Computed values

rVV10 gives an atomically thin sheet of ordered Hf0.6Ti0.4S2 (space group C2/m) (2 monolayers) a calculated electronic band gap of 0.51 eV. DFT (r2SCAN) gives a (0 1 0)-oriented AgCaGe2 surface (space group Pnma) (d_slab = 10.8 Å) a surface energy per unit area of 0.93 J/m². DFT (PBEsol) gives AuSrAs (space group I4_1md) a N(E) within ~0.2 eV of EF of 0.293 states/eV per atom. r2SCAN+rVV10 gives ordered MnBr0.5I2.5 (space group Amm2) a magnetic moment of 1.00 μB per atom. DFT (PBEsol) gives AlNiCoNb (space group F-43m) a V/N of 12.9 Å³ per atom. hybrid DFT (HSE06) predicts that ZnCu2SiS2Se2 (space group C2) has a calculated largest gap near EF of 2.092 eV and a calculated ε(lowest unoccupied) − ε(highest occupied) of 2.092 eV. hybrid DFT (HSE06) gives substitutional C on the N site (CN) (site 1 of 4) in GeSiN2O (space group Pc) (sublattice concentration 1/16) a lattice constant a of 5.113 Å, a unit-cell edge length b of 8.179 Å, a c-axis lattice parameter of 5.668 Å, a mean distance between the dopant and its 3 nearest neighbours of 1.843 Å and a change in average atomic volume of 0.959 %. DFT (r2SCAN) predicts that substitutional Si on the Al site (SiAl) (6-fold site) in Al7Mg2Ba3 (space group R-3m) (sublattice concentration 1/28) has a N(E) within ~0.4 eV of EF of 0.423 states/eV per atom. DFT (PBEsol) predicts that a neutral native In interstitial (In_i) in Fe2CuInSe4 (space group I-42m) (32-atom simulation cell) has a N(E) within ~0.4 eV of EF of 0.656 states/eV per atom, a spin polarization near the Fermi level of 2.09 %, a total spin magnetic moment of the cell of 0.165 μB and a maximum local spin moment of 2.736 μB. B1WC gives Cd2GeAs4 (space group Pnma) a calculated largest gap near EF of 0.813 eV and a calculated ε(lowest unoccupied) − ε(highest occupied) of 0.813 eV. HSE06+D3(BJ) gives a neutral interstitial H atom (H_i) in ordered W0.5Mo0.5S2 (space group P-6m2) (24-atom simulation cell) a calculated largest gap near EF of 0.810 eV and a calculated ε(lowest unoccupied) − ε(highest occupied) of 0.000 eV. When undoped W0.5Mo0.5S2 (alloy, P63/mmc) is measured, the band gap is 1.4 eV (photoluminescence at ambient conditions). r2SCAN+SOC predicts that ZrTaNb6 (space group Amm2) has a N(E) within ~0.4 eV of EF of 1.379 states/eV per atom. DFT (PBEsol) gives substitutional W on the Cr site (WCr) in CrHf2Si2 (space group P4/mbm) (sublattice concentration 1/6) a N(E) within ~0.4 eV of EF of 0.511 states/eV per atom. optB88-vdW predicts that Ru4Co2Ge2Si (space group Amm2) (remark: doubtful: it includes the strain energy of another functional's geometry) has a mixing enthalpy with respect to P-62m Ru6Ge2Si and P-62m Co6Ge2Si of 0.607 meV atom⁻¹. hybrid DFT (HSE06) predicts that BiAgBaS3 (space group P2_1/m) has a smallest interatomic separation of 2.583 Å. hybrid DFT (HSE06) predicts that ordered K0.25Li1.75O (space group P-43m) has a calculated electronic band gap of 5.63 eV. GAM gives a (1 1 0)-oriented Pd4CoFe surface (space group P4/mmm) (d_slab = 7.6 Å) (remark: doubtful: it includes the strain energy of another functional's geometry) a surface energy per unit area of 1.46 J/m². r2SCAN+D3(BJ) predicts that Te substituting for I (site 3 of 4) in HgI2Cl (space group P1) (1 in 16) has a lattice constant a of 6.861 Å, a unit-cell edge length b of 7.084 Å, a c-axis lattice parameter of 7.581 Å, an average distance from the dopant site to its nearest neighbor of 2.624 Å and a change in average atomic volume of -1.050 %. r2SCAN+rVV10 gives RhIrSr6C6P4N2 (space group Pm) a mixing enthalpy with respect to Pm Sr3IrC3P2N and Pm Sr3RhC3P2N of -6.462 meV atom⁻¹. r2SCAN+D3(BJ) gives Na3POS3 (space group Cmc21) a calculated largest gap near EF of 3.491 eV and a calculated ε(lowest unoccupied) − ε(highest occupied) of 3.491 eV. hybrid DFT (HSE06) gives a (0 0 1)-oriented Co3FeGe surface (space group Cmcm) (d_slab = 5.9 Å) a calculated electronic band gap of 0.00 eV. DFT (PBEsol) gives PtMnBaO6 (space group P312) a V/N of 14.1 Å³ per atom. HSE12 predicts that a (0001)-oriented Cu3Au2 surface (space group R-3m) (d_slab = 3.6 Å) (remark: doubtful: it includes the strain energy of another functional's geometry) has a surface energy per unit area of 1.28 J/m². Measurements on Cu0.6Au0.4 (alloy) find a mean surface energy of 0.93 J/m² (1123 K). DFT (r2SCAN) gives FeSc3Si3 (space group C2/m) a lattice constant a of 9.857 Å, a unit-cell edge length b of 3.961 Å and a c-axis lattice parameter of 12.78 Å.